LDA predicts that Al2Ir in P4/mmm has a V/N of 16.5 Å^3/atom.
PBEsol predicts that LiCd2GaS4 in I-42m has an electron effective mass m* of 0.21 m0.
HSE06 gives Cs2Mg4Se3S in No. 38 a V/N of 31.0 Å^3/atom.
vdW-DF predicts that VAg in No. 51 has a density of states within about 0.2 eV of the Fermi energy of 1.120 states/eV per atom and a ⟨vF⟩ of 2.757 10⁵ m/s.
LDA gives Zr2PtPd in No. 65 (on the lattice of Ti2PtPd) a density of states within about 0.2 eV of the Fermi energy of 0.700 states/eV per atom and a ⟨vF⟩ of 6.216 10⁵ m/s.
PBEsol gives Bi2Sn3As6 in No. 160 a density of states within about 0.4 eV of the Fermi energy of 0.281 states/eV per atom, a G_Hill of 31.67 GPa, a VRH-averaged elastic modulus E of 80.08 GPa, a stiffness matrix element C11 of 105.5 GPa, a stiffness matrix element C12 of 23.99 GPa and a stiffness matrix element C13 of 44.62 GPa.
r2SCAN+D3(BJ)-ATM+SOC predicts that V4N3 in No. 139 has a density of states within about 0.2 eV of the Fermi energy of 0.560 states/eV per atom.
r2SCAN predicts that Ba4Ga4AlSi3 in No. 121 has a D_calc of 4.674 g cm⁻³, a mean nearest-neighbor separation of 2.899 Å, a lattice parameter along the a axis of 6.483 Å, a unit-cell edge length c of 15.88 Å, a mean nearest-neighbour (NN) distance of aluminum for a coordination number of 4 of 2.702 Å and a mean nearest-neighbour (NN) distance of silicon for a coordination number of 4 of 2.676 Å.
PET-OMAD-S (machine-learned potential) gives AlTaO4 in Cmmm a V/N of 10.3 Å^3/atom. When AlTaO4 (C2/m) is measured, the volume is 11.73 Å³/atom (diffraction).
PBEsol gives MgZnO2 in No. 123 (+0.5% uniaxial strain along [110]) an energy difference ΔE with respect to the unstrained lattice of 0.080 meV/atom and a uniaxial stress (+ tensile, − compressive) of 0.954 GPa.
r2SCAN gives yavapaiite-type BaHfP2O8 (-1.5% uniaxial strain along [001]) a distance from phosphorus to the furthest atom in its first coordination sphere of 1.552 Å and an average lateral strain of 0.431 %.
PBEsol gives Sc3Tl2InTe6 in No. 12 (remark: without LO-TO splitting) a highest-frequency Γ mode without LO–TO splitting of 235 1/cm.
HSE06 predicts that Ni6SnSb in No. 187 has an isotropic aggregate VP of 5.341 km s⁻¹, a transverse elastic wave velocity in the polycrystal of 2.701 km s⁻¹ and a Debye temperature derived from elastic moduli of 388.9 K.
r2SCAN gives Mg2ZrTi3O10 in No. 8 a largest normal-mode wavenumber at the simulation cell's Brillouin-zone center of 776.7 1/cm and an energy of mixing ΔE_mix (reference states: MgTi2O5 and MgZr2O5, both in space group Cmcm) of 16.54 meV/atom.
r2SCAN gives Cu2ZnSnSe3Te in No. 8 (-2.4% biaxial strain in the (001) plane) a minimum optical phonon frequency ω_min at the Γ point (imaginary modes negative) of 55.38 1/cm.
PBEsol+DMFT predicts that NaFePb2O6 in No. 146 has a largest persistent d-electron local moment in the paramagnet of 2.883 Bohr magnetons and a max. instantaneous d moment of 3.137 Bohr magnetons.